Ge2CuS3 (P-3m1)
functional: DFT-r2SCAN
density of states within about 0.2 eV of the Fermi energy: 0.369 states/eV per atom

Co2C (#58), +1.6% uniaxial strain along [001]
functional: DFT (LDA)
calculated VBM–CBM gap: 0.00 eV

CuInTe2 (I-42d), +1% biaxial strain in the (001) plane
functional: DFT-HSE06
cell volume per atom: 30.8 A^3/atom
experiment: unstrained CuInTe2 (I-42d): volume = 29.33 Å³/atom (diffraction)

Cs2PdTeO6 (#164)
functional: B3LYP
calculated smallest valence-to-conduction band gap at the same k-point: 4.179 eV